Computed values

Compound & Symmetry & Case & Functional & Remark & Result & lab value \\
\hline
Fe5Co4Pd & P4/m & - & EAM (force field) & - & shear modulus (VRH average) 66.64 GPa; Young's modulus E in the Hill approximation 178.6 GPa; elastic stiffness constant C11 281.9 GPa; elastic stiffness constant C12 107.2 GPa; elastic stiffness constant C13 168.3 GPa; elastic stiffness constant C33 221.8 GPa & - \\
CaO4Zn3 & I-42m, tetragonal & +1% [100] uniaxial strain & DFT (LDA) & - & directionally averaged hole effective mass (harmonic mean) 1.084 m_e; elastic strain energy 0.191 meV per atom; σ (uniaxial, tension positive) 0.490 GPa & - \\
BePS4Sc3 & P-43m, cubic & - & DFT-PBE & - & static k value 14.8 & - \\
BaBiO3 & Pm-3m, cubic & - & rev-vdW-DF2 & doubtful: it includes the strain energy of another functional's geometry & energy relative to the C2/m phase 29.16 meV per atom & - \\
Al4GaInP6 & C222, orthorhombic & - & DFT-PBEsol & - & directionally averaged hole effective mass (harmonic mean) 0.293 m_e & - \\
Al2AsP & R3m, rhombohedral & - & AM05 & - & me* 0.32 m_e & - \\
Ge3Ni5 & Cmmm, orthorhombic & - & DFT-PBE & - & electronic density of states near the Fermi level (within about 0.2 eV) 0.523 states/eV per atom & - \\
Ba2Se6TiZr & Pmm2, orthorhombic & - & PW91 & doubtful & electronic density of states near the Fermi level (within about 0.2 eV) 0.107 states/eV per atom & - \\
Mg2ZnO3 & Immm & -1% biaxial strain in the (010) plane & DFT-PBE & without LO-TO splitting & highest-frequency Γ mode without LO–TO splitting 492 cm^-1 & - \\
Ba3Fe2O6 & I4/mmm, tetragonal & - & rigid-ion Morse (force field) & - & shear modulus (VRH average) 37.60 GPa; Young's modulus E in the Hill approximation 99.76 GPa; elastic stiffness constant C11 138.3 GPa; elastic stiffness constant C12 116.7 GPa; elastic stiffness constant C13 50.57 GPa; elastic stiffness constant C33 156.4 GPa & - \\
PbSi5Sn2 & Cm, monoclinic & - & DFT-PBE & - & lowest ω_opt(Γ) (< 0 if imaginary) 43.05 cm^-1 & - \\
BFeW & Pnma, orthorhombic & - & DFT-PBE & - & max. atomic spin moment ms 1.250 Bohr magnetons & ordered moment 0.8 μB (for Fe, 8 K, neutron powder diffraction) \\
Mo2NbCN2 & P3m1 & on the lattice of Ta2NbCN2 & DFT-PBE & - & c-axis resistivity scaling figure of merit (ρ0λ) 24.55 10⁻¹⁶ Ω m² & - \\
AuCuSn2 & P-3m1 & -1.5% uniaxial strain along [0001] & DFT-PBEsol & doubtful & elastic strain energy 2.364 meV per atom & - \\
body-centered cubic Mo & - & - & DFT-PBE & - & cell length a 3.161 Å; crystal density 10.09 g/cm3; mean nearest-neighbour distance 2.738 Å & a = 3.147 Å (powder, 298 K, X-ray diffraction), density 10.1 g/cm³ (293 K) \\
CoMnTi2 & P4/mmm, tetragonal & - & DFT (LDA) & doubtful & electronic density of states near the Fermi level (within about 0.2 eV) 0.448 states/eV per atom & - \\
CuInSn & I4mm & at 1 GPa & DFT-PBE & doubtful & electronic density of states near the Fermi level (within about 0.2 eV) 0.481 states/eV per atom; average band velocity magnitude at EF 9.773 10⁵ m/s & - \\
Fe2Co2PtNi & Amm2 & +1.2% biaxial strain in the (010) plane & DFT-PBEsol & - & atomic volume 11.7 Å^3/atom & - \\
HfO4Si & Cmmm, orthorhombic & P = 5 GPa & DFT-PBEsol & - & directionally averaged hole effective mass (harmonic mean) 1.599 m_e & - \\
CN3Ti4 & Pmmm, orthorhombic & - & PW91 & - & calculated energy gap 0.00 eV & - \\
B20 NiSi & - & - & DFT-PBE & - & cell length a 4.519 Å; crystal density 6.247 g/cm3; mean nearest-neighbour distance 2.365 Å & NiSi (B31 (MnP type), Pnma): density 5.86 g/cm³ \\
LiI & P63mc & -2.25% biaxial strain in the (0001) plane, other dimensions held & GLLB-SC & - & me* 0.35 m_e & - \\
AlIn5P6 & P-4m2, tetragonal & P = 1.5 GPa & GFN1-xTB (tight binding) & - & atomic volume 25.1 Å^3/atom & - \\
CsTlBr2 & P-3m1 & - & DFT-PBEsol & - & lowest ω_opt(Γ) (< 0 if imaginary) 29.06 cm^-1 & - \\
AsBInSb & R3m, rhombohedral & - & DFT (r2SCAN) & - & formation energy 0.12 eV atom⁻¹ & - \\
Al2LuO6Y & P-3m1, trigonal & - & mBJ & - & directionally averaged hole effective mass (harmonic mean) 1.764 m_e & - \\
BGaInN3 & P3m1, trigonal & - & DFT (r2SCAN) & - & calculated minimum direct band gap 1.041 eV & - \\
GeHf2O8Sn & Cmmm, orthorhombic & +0.5% equibiaxial strain in (001) & DFT-PBEsol & - & cell length a 6.678 Å; cell parameter along the b axis 6.737 Å; unit cell dimension c 6.225 Å; crystal density 8.020 g/cm3; mean nearest-neighbour distance 1.982 Å; shortest Sn–neighbor distance in the first coordination shell 2.044 Å & - \\
ZrPtSi & F-43m & - & optB88-vdW & - & ν_VRH 0.328; polycrystalline longitudinal sound velocity 5.095 km s⁻¹; transverse sound velocity vt of the polycrystalline aggregate 2.577 km s⁻¹; Debye temperature (elastic) 320.8 K & - \\
CaO6PbTi2 & P4/mmm, tetragonal & - & DFT (r2SCAN) & - & formation energy -2.95 eV atom⁻¹ & - \\
CsCl-type RuSi & - & -4.5% [001] uniaxial strain & DFT-PBEsol & - & lowest ω_opt(Γ) (< 0 if imaginary) 259.9 cm^-1 & - \\
orthorhombic BiNbO4 & - & - & HSE06@PBE & - & calculated energy gap 4.45 eV & band gap 3.08 eV (powder, diffuse reflectance) \\